First-principles data

formula & space group & system & observed & method & atomic volume [Å3/atom] \\
\hline
Zr2Zn3 & I4/mmm & - & - & r²SCAN & 17.4 \\
triclinic Mo$_{2}$NbInO$_{6}$ & P-1 & - & - & r²SCAN & 15.1 \\
ZrSi63 & P-43m & no spin & - & r²SCAN & 20.4 \\
trigonal NiGeTeO$_{6}$ & P-31c & - & - & r2SCAN+U & 10.6 \\
orthorhombic Co(H$_{2}$PO$_{2}$)Cl·H$_{2}$O & Pbca & - & volume = 11.50 Å³/atom (diffraction) & r2SCAN+U+rVV10 & 11.2 \\
CaY4AgAlBi & P21/m & - & - & r²SCAN & 28.9 \\
hexagonal nickel tellurite (NiTeO$_{3}$) & P6$_{3}$22 & - & - & r2SCAN+U & 15.2 \\
KNiP & P4/nmm & - & - & r²SCAN & 26.1 \\
cubic IrCoFe$_{2}$ & Fm-3m & - & - & r²SCAN & 12.7 \\
orthorhombic GaF$_{2}$ & Pnma & - & - & r²SCAN & 14.7 \\
trigonal Hf$_{2}$Sc$_{3}$B$_{4}$N$_{3}$ & P3m1 & - & - & r²SCAN & 10.7 \\
hexagonal Bi$_{3}$Ca$_{3}$Ba$_{2}$ & P6$_{3}$/mcm & - & - & r2SCAN+rVV10 & 37.9 \\
hexagonal Rb$_{2}$Si$_{3}$O$_{7}$ & P6$_{3}$/mmc & - & - & r²SCAN & 12.8 \\
trigonal gallium vanadate (GaVO$_{4}$) & P3$_{1}$21 & - & - & r²SCAN & 15.5 \\
monoclinic ZnCdCuTe$_{3}$ & C2/m & - & - & r2SCAN+rVV10 & 28.0 \\
cubic NbTi$_{3}$C$_{4}$ & Pm-3m & - & - & r²SCAN & 10.5 \\
K3Cu3As2S6 & R32 & - & - & HSE & 34.4 \\
monoclinic MnCa$_{2}$N$_{2}$ & C2/m & - & - & r²SCAN & 15.6 \\
BaHfZrOs3PdAl2 & Pmmn & - & - & GGA-PBEsol & 19.3 \\
monoclinic TiZr$_{2}$Pb$_{3}$O$_{12}$ & P2/c & - & - & r2SCAN+rVV10 & 12.5 \\
orthorhombic TaSnGaO$_{6}$ & Pbcn & - & - & HSE & 11.0 \\
ScIn7O12 & R-3 & - & - & r²SCAN & 12.6 \\
Mg5Rh4Hg2 & I4/mmm & - & - & r²SCAN & 16.3 \\
cubic Al$_{2}$Pd & Fm-3m & - & - & r²SCAN & 17.1 \\